Q: What does SevenNet-0 (machine-learned potential) give for Li2NbAsO6 in R3, rhombohedral (remark: without LO-TO splitting)?
A: The top zone-centre optical mode is 706 cm^-1.

Task: estimate the DFT-LDA result for cubic perovskite PbTiO3 (started as Pm-3m).
Answer: theoretical smallest direct gap 1.518 eV

Task: estimate the DFT-LDA result for La2BiSb3 in Aem2 (-3% biaxial strain in the (001) plane) (remark: doubtful).
Answer: density of states N(E) averaged over approximately E_F ± 0.4 eV 0.421 states/eV per atom

Q: What does PET-OMat-S (machine-learned potential) give for delta-TiH2 (remark: without LO-TO splitting)?
A: The top zone-centre optical mode is 1272 cm^-1.

Q: What does GGA-PBEsol give for a free-standing 2D crystal of PbPSe3?
A: The average in-plane Young's modulus of the sheet is 15.94 N/m.

Q: What does MACE-MPA-0 (machine-learned potential) give for rutile GeO2 in P4_2/mnm, tetragonal (started as Pnnm)?
A: The volume is 10 Å^3/atom.
As measured, GeO2 (P42/mnm) has a volume of 9.21 Å³/atom (diffraction).

Q: What does GGA-PBEsol give for Mg2Mn3AlTe8 in R-3m, rhombohedral?
A: The density of states N(E) averaged over approximately E_F ± 0.4 eV is 0.453 states/eV per atom, the spin polarisation in the vicinity of the Fermi level is 26.66 % and the maximum local spin moment is 3.649 μB.

Task: estimate the GGA-PBE result for V3Fe12Al in P-6m2.
Answer: formation enthalpy 0.0 eV/atom